Simulation summary

- VScO4 (Cmcm): PET-MAD-S 1.6+D3(BJ) (machine-learned potential) (remark: without LO-TO splitting) highest phonon wavenumber at q = 0 (without LO–TO splitting) 917 cm-1 [expt.: VScO4 (I41/a): highest zone-centre phonon = 826.1 cm⁻¹ (powder, Raman)]
- Sn4ZrY (F-43m): hybrid DFT (HSE06) average DOS within approximately ±0.2 eV of the Fermi level 0.906 states/eV per atom
- RhIn2 (Fm-3m): DFT-PBEsol theoretical density 8.887 g cm⁻³, average distance from each atom to its closest neighbor 2.723 Å, lattice constant a 6.287 Å, shortest Rh nearest-neighbor distance 2.723 Å
- Pt3Se4Te2 (P3m1), +1.6% uniaxial strain along [11-20], other dimensions held: r2SCAN+D3(BJ) average DOS within approximately ±0.2 eV of the Fermi level 0.294 states/eV per atom, strain energy per atom 3.045 meV/atom, tension-positive uniaxial stress 2.748 GPa
- Rh6Lu2YCa3 (Cmmm): DFT-PBEsol (remark: without LO-TO splitting) highest phonon wavenumber at q = 0 (without LO–TO splitting) 243 cm-1
- Zr3Te4Se2 (Cm): r2SCAN+rVV10 average DOS within approximately ±0.4 eV of the Fermi level 0.215 states/eV per atom, frequency of the highest optical mode at Γ in the computed cell 231.7 cm-1
- alpha-Cu4Ti: DFT (LDA) lowest optical phonon frequency at Γ (imaginary shown as negative) 172.7 cm-1
- ZrNiCuAl (F-43m): DFT (r2SCAN) average DOS within approximately ±0.2 eV of the Fermi level 0.415 states/eV per atom, average band velocity magnitude at EF 3.906 10⁵ m/s, Voigt–Reuss–Hill shear modulus 52.84 GPa, E_Hill 142.2 GPa, second-order elastic constant C11 209.3 GPa, second-order elastic constant C12 124.8 GPa
- WC-type NbN (P-6m2), +3.6% shear strain between [11-20] and [0001]: MACE-MPA-0 (machine-learned potential) lowest optical phonon frequency at Γ (imaginary shown as negative) 504.8 cm-1
- Hf3Se2 (I4/mmm), +1.5% uniaxial strain along [110], other dimensions held: HSE06+D3(BJ) lowest optical phonon frequency at Γ (imaginary shown as negative) 79.64 cm-1
- IrLiTe2 (P-3m1): DFT (r2SCAN) formation energy from the elements -0.60 eV/atom
- SnCaSi2O7 (C2): r2SCAN+D3(BJ) calculated electronic band gap 4.43 eV
- cubic perovskite CsMgCl3 (Pm-3m), at 2 GPa: BLYP cell volume per atom 26.7 Å3/atom
- CsBiIn2Br6 (R3): HISS second-order elastic constant C13 9.69 GPa, second-order elastic constant C33 13.49 GPa, second-order elastic constant C44 3.99 GPa, Poisson's ratio (Voigt–Reuss–Hill average) 0.433
- YNi3Cu2 (P6/mmm): vdW-DF3-opt2 lowest optical phonon frequency at Γ (imaginary shown as negative) 59.71 cm-1
- ordered Mg0.5Hg0.5GeAs2 (I-4): DFT (r2SCAN) calculated electronic band gap 0.32 eV
- AlPt4Cd3 (I4/mmm): DFT (r2SCAN) (remark: without LO-TO splitting) highest phonon wavenumber at q = 0 (without LO–TO splitting) 249 cm-1
- Zn4PtAu2 (R-3m): MS-B86bl (remark: doubtful: it includes the strain energy of another functional's geometry) formation energy from the elements -0.32 eV/atom
- Zn3Au4Ti (P4/mmm): PET-OMAD-S (machine-learned potential) second-order elastic constant C44 51.08 GPa, Poisson's ratio (Voigt–Reuss–Hill average) 0.403, longitudinal acoustic velocity (polycrystalline average) 3.537 km s⁻¹, S-wave velocity of the polycrystalline material 1.427 km s⁻¹, Debye temperature from elastic wave velocities 192.3 K
- Hg5ZnSe2Te4 (P3m1), on the lattice of Cd5ZnSe2Te4: PET-OMAD-S (machine-learned potential) lowest optical phonon frequency at Γ (imaginary shown as negative) 11.45 cm-1
- BaCaAuAg (Amm2): PET-OMAD-S (machine-learned potential) Voigt–Reuss–Hill shear modulus 15.84 GPa, E_Hill 41.19 GPa, Poisson's ratio (Voigt–Reuss–Hill average) 0.300, longitudinal acoustic velocity (polycrystalline average) 2.834 km s⁻¹, S-wave velocity of the polycrystalline material 1.515 km s⁻¹, Debye temperature from elastic wave velocities 164.0 K
- ordered NaTa0.75Nb0.25O3 (Im-3m): hybrid DFT (HSE06) calculated electronic band gap 3.51 eV
- CuReV2As2 (Imma): hybrid DFT (HSE06) calculated electronic band gap 0.00 eV
- Cd2KCsSPo2 (Cm), biaxially strained by +3.6% in the (001) plane: DFT (r2SCAN) (remark: without LO-TO splitting) highest phonon wavenumber at q = 0 (without LO–TO splitting) 291 cm-1
- GaIn5As2Sb4 (P3m1): vdW-DF-cx cell volume per atom 31.9 Å3/atom
- Cu4Au (I4/m): PET-OMat-S (machine-learned potential) (remark: without LO-TO splitting) highest phonon wavenumber at q = 0 (without LO–TO splitting) 201 cm-1
- ordered In0.5Ga0.5Te (P3m1): r2SCAN+rVV10 lattice constant a 4.184 Å, unit-cell parameter c 17.39 Å, theoretical density 5.538 g cm⁻³, average distance from each atom to its closest neighbor 2.683 Å
- wurtzite ZnSe, biaxially strained by -4.5% in the (10-10) plane: DFT (r2SCAN) static dielectric constant 8.9 [expt.: unstrained ZnSe (F-43m): static permittivity = 9.2 (300 K)]
- C2BrNO (P-1): HSE06+D3 calculated direct band gap 4.595 eV
- Au9Pt2Ni (C2/m): hybrid DFT (HSE06) cell volume per atom 16.6 Å3/atom
- GaAgZnTe3 (Cm): DFT-PBEsol cell volume per atom 29.2 Å3/atom
- In3LiP2Se2 (P-4m2): MACE-MPA-0 (machine-learned potential) cell volume per atom 26.8 Å3/atom